According to PBE+D3(BJ), hexagonal ordered W₀.₅Mo₀.₅STe in No. 187 (remark: without LO-TO splitting) has an ω_max(Γ) of 404 cm-1.

At the PBE level, trigonal Sr₃SiSe in No. 156 (under an applied pressure of 2 GPa) (remark: without LO-TO splitting) shows an ω_max(Γ) of 280 cm-1.

According to PBE, K3Cl2Br in P-3m1 (+2% biaxial strain in the (0001) plane) (remark: without LO-TO splitting) has an ω_max(Γ) of 120 cm-1.

According to PET-OMat-S (machine-learned potential), rhombohedral Bi₂FeAlO₆ in No. 146 (remark: not the ground state; without LO-TO splitting) has an ω_max(Γ) of 665 cm-1.

According to PET-OMat-S (machine-learned potential), monoclinic TaSiC₂ in No. 6 (remark: without LO-TO splitting) has an ω_max(Γ) of 780 cm-1.

According to SevenNet-0 (machine-learned potential), cubic CoHf₂ in No. 225 (remark: without LO-TO splitting) has an ω_max(Γ) of 107 cm-1.

At the PET-MAD-S 1.6 (machine-learned potential) level, In2AlN2Sb in I-4m2 (remark: without LO-TO splitting) shows an ω_max(Γ) of 654 cm-1.

According to PET-OMat-S (machine-learned potential), orthorhombic Pb₃S₂Se in No. 71 (remark: without LO-TO splitting) has an ω_max(Γ) of 191 cm-1.

According to PBEsol, a 2D form of ZrNCl (uniaxial strain ε_yy = +1.5%, y in-plane and ⊥ shortest lattice vector) (remark: without LO-TO splitting) has an ω_max(Γ) of 658 cm-1.

According to MACE-MPA-0 (machine-learned potential), InAl3O6 in R-3 (remark: without LO-TO splitting) has an ω_max(Γ) of 735 cm-1.

According to PBE, rhombohedral SrPbCl₄ in No. 166 (uniaxial ε_[112̄0] = +4.5%, ε_⊥ = 0) (remark: without LO-TO splitting) has an ω_max(Γ) of 167 cm-1.

At the SevenNet-0 (machine-learned potential) level, hexagonal Ti₂V in No. 187 (remark: without LO-TO splitting) shows an ω_max(Γ) of 132 cm-1.

At the PBEsol level, alpha-KHF₂ in No. 140 (-0.75% uniaxial deformation along [110]) (remark: without LO-TO splitting) shows an ω_max(Γ) of 1652 cm-1. Experiment gives unstrained KHF2 (I4/mcm) a highest zone-centre phonon of 1450 cm⁻¹ (infrared absorption between 90 and 293 K).

According to PET-OMat-S (machine-learned potential), hexagonal Co₄InZn in No. 187 (remark: without LO-TO splitting) has an ω_max(Γ) of 283 cm-1.

According to MACE-MPA-0 (machine-learned potential), hexagonal Y₂MnNiO₆ in No. 187 (remark: without LO-TO splitting) has an ω_max(Γ) of 670 cm-1.

According to PBEsol, cubic LuYOsCu in No. 216 (remark: without LO-TO splitting) has an ω_max(Γ) of 184 cm-1.

At the PBEsol level, cubic HfW in No. 221 (+2.4% biaxial (110) strain at constant perpendicular cell length) (remark: without LO-TO splitting) shows an ω_max(Γ) of 151 cm-1.

At the MACE-MPA-0 (machine-learned potential) level, BaCaHf2O6 in Pm (remark: doubtful; without LO-TO splitting) shows an ω_max(Γ) of 767 cm-1.

According to PBE, orthorhombic PdNiSi₂ in No. 31 (remark: without LO-TO splitting) has an ω_max(Γ) of 417 cm-1.

According to vdW-DF-cx, tetragonal LiSbO₂ in No. 99 (+1.6% uniaxial deformation along [110]) (remark: doubtful: it relaxed to a cell whose proportions differ from the given one's by over 8%; without LO-TO splitting) has an ω_max(Γ) of 508 cm-1.

At the r2SCAN level, monoclinic ordered Ba₀.₅Sr₀.₅TiO₃ in No. 8 (+4.5% biaxial (001) strain at constant perpendicular cell length) (remark: without LO-TO splitting) shows an ω_max(Γ) of 670 cm-1.

According to MACE-MPA-0 (machine-learned potential), rhombohedral CdCO₃ in No. 167 (in the MgCO₃ lattice) (remark: without LO-TO splitting) has an ω_max(Γ) of 1544 cm-1.

According to PBE+D3(BJ), trigonal HfTe₂ in No. 164 (remark: without LO-TO splitting) has an ω_max(Γ) of 185 cm-1.

According to PBE, rhombohedral KBiO₂ in No. 166 (under an applied pressure of 15 GPa) (remark: without LO-TO splitting) has an ω_max(Γ) of 451 cm-1.

According to PBEsol, MgZnO2 in P3m1 (-2.25% biaxial strain in the (0001) plane) (remark: without LO-TO splitting) has an ω_max(Γ) of 556 cm-1.

At the MACE-MPA-0 (machine-learned potential) level, trigonal Au₃NiSn₄ in No. 164 (remark: without LO-TO splitting) shows an ω_max(Γ) of 208 cm-1.

According to r2SCAN, wurtzite ZnS in P63mc (started as wurtzite) (remark: without LO-TO splitting) has an ω_max(Γ) of 340 cm-1. Measurements on ZnS (F-43m) find a highest zone-centre phonon of 278 cm⁻¹ (at 16 K, by Raman scattering).

According to PET-OMat-S (machine-learned potential), hexagonal Li₆CoSb₂ in No. 189 (remark: without LO-TO splitting) has an ω_max(Γ) of 378 cm-1.

At the PBE level, α-Co (remark: without LO-TO splitting) shows an ω_max(Γ) of 236 cm-1.

According to PBE, Zn2SeTe in R3m (-1% biaxial strain in the (0001) plane) (remark: without LO-TO splitting) has an ω_max(Γ) of 201 cm-1.

According to EAM (force field), trigonal PtCuAl₃ in No. 156 (remark: doubtful: it relaxed to a cell whose proportions differ from the given one's by over 8%; without LO-TO splitting) has an ω_max(Γ) of 332 cm-1.

According to PET-OMat-S (machine-learned potential), orthorhombic GeSnO₃ in No. 38 (remark: without LO-TO splitting) has an ω_max(Γ) of 662 cm-1.